According to r2SCAN, tetragonal LiCrHf2N4 in #119 has a bulk modulus of 222 GPa.
According to r2SCAN, Mn8Al3B6 in Cmmm (no spin) has a bulk modulus of 252 GPa.
At the r2SCAN level, RbK2TbCl6 in R3 shows a bulk modulus of 16 GPa.
At the r2SCAN+rVV10 level, ZrIBr in P-6m2 shows a bulk modulus of 32 GPa.
According to PBEsol, TiW2B4 in Immm has a bulk modulus of 326 GPa.
According to r2SCAN, NaSnCl3 in R3c has a bulk modulus of 9 GPa.
At the r2SCAN level, XA-type Fe2CoSi shows a bulk modulus of 218 GPa.
At the r2SCAN level, monoclinic Dy5S7 in #12 shows a bulk modulus of 85 GPa.
At the r2SCAN level, orthorhombic ordered Zr0.5Ti0.5O2 in #29 shows a bulk modulus of 189 GPa. Experiment gives Zr0.5Ti0.5O2 (columbite-type (alpha-PbO2), disordered cations, Pbcn) a bulk modulus of 144 GPa (ceramic, 300 K, high-pressure x-ray diffraction).
At the r2SCAN level, rhombohedral YbMg(CO3)2 in #148 shows a bulk modulus of 100 GPa.
At the r2SCAN level, rhombohedral ScSbF6 in #148 shows a bulk modulus of 8 GPa.
At the r2SCAN level, double perovskite Ba2MgWO6 in Fm-3m shows a bulk modulus of 136 GPa. As measured, Ba2MgWO6 (Fm-3m) has a bulk modulus of 137 GPa (powder, high-pressure equation of state).
According to r2SCAN, orthorhombic GdCo2NiB2 in #65 has a bulk modulus of 200 GPa.
According to r2SCAN, ErScO3 in P63cm has a bulk modulus of 169 GPa.
According to r2SCAN+U, rhombohedral Nd2CoGaO6 in #148 (ISPIN = 1) has a bulk modulus of 202 GPa.
According to r2SCAN, orthorhombic Y3Os8B6 in #69 has a bulk modulus of 223 GPa.
At the r2SCAN+rVV10 level, orthorhombic RbBrCl2 in #62 shows a bulk modulus of 15 GPa.
According to r2SCAN+U, cubic Pb2CoTaO6 in #225 has a bulk modulus of 194 GPa.
At the r2SCAN level, orthorhombic BaMg2S3 in #36 shows a bulk modulus of 47 GPa.
At the r2SCAN level, Cu2BeSiSe4 in I-42m shows a bulk modulus of 76 GPa.
At the r2SCAN+rVV10 level, rhombohedral PdZrSe2S2 in #166 (ISPIN = 1) shows a bulk modulus of 36 GPa.
According to r2SCAN+rVV10, RbF3 in Cmcm has a bulk modulus of 28 GPa.
According to PBEsol, Sn9P8S in I4/mmm has a bulk modulus of 81 GPa.
According to r2SCAN, TlGaO3 in P63/mmc has a bulk modulus of 177 GPa.